Calculated properties

RuNi₂Si₆ (ruthenium nickel silicide) (Immm, orthorhombic) by PBE -> electronic density of states near the Fermi level (within about 0.2 eV) 0.236 states/eV per atom
CaZrCo4Si4 (C2/m), (010) surface, 3.8 Å film by PBE -> electronic density of states near the Fermi level (within about 0.2 eV) 1.098 states/eV per atom
scheelite-type PbWO4 (I41/a) by LDA -> volume per atom 14.4 Å³ per atom; vs lab value: volume = 15.04 Å³/atom (290 K, diffraction)
HfZrSe₄ (hafnium zirconium selenide) (P2₁/m, monoclinic) by PBE+D3(BJ) -> lattice constant a 8.839 Å, b 3.729 Å, c lattice constant 8.846 Å, ρ_calc 6.684 g/cm^3, mean NN distance 2.671 Å, cell angle beta (conventional cell) 93.62 °
Li2Au3Sn (C2/m), (010) surface, 8.4 Å film by PBE -> work function Φ 3.99 eV
intermetallic Ti₂GaAl (Cmmm, orthorhombic), neutral Al vacancy defect (Vac_{Al}), under +0.75% of biaxial strain in the (100) plane ({100} on the underlying tetragonal axes), 32-atom cell by PBEsol -> electronic density of states near the Fermi level (within about 0.4 eV) 0.863 states/eV per atom
rock salt CsH (Fm3̄m, cubic) by PBEsol -> mean electronic dielectric constant ε∞ 3.295, directionally averaged long-wavelength refractive index 1.815, ne − no 0.000; vs lab value: refractive index = 1.28 (at 589 nm)
AlSb (aluminum antimonide), (110)-oriented surface, 4.4 Å film by HSE06@PBE -> calculated lowest direct bandgap 2.242 eV; vs lab value: bulk AlSb (F-43m): smallest direct gap = 2.3 eV (300 K)
Na2TaNbO6 (C2) by HSE06@PBE -> calculated band gap 5.91 eV
WC-type NbN(112̄0) surface, 7.3 Å film by r²SCAN -> work function Φ 4.11 eV; vs lab value: NbN (phase not stated): work function = 3.92 eV
MgZn₂O₃ (magnesium zinc oxide) (P3m1, trigonal), N on the O site (N_{O}) (site 3 of 6), 16.7% N by PBEsol -> total spin magnetic moment of the cell 0.950 μ_B, largest atomic spin magnetic moment 0.314 μ_B
AuCu3-type Pd₃La(111) surface, 9.6 Å film by PBEsol -> work function Φ 3.64 eV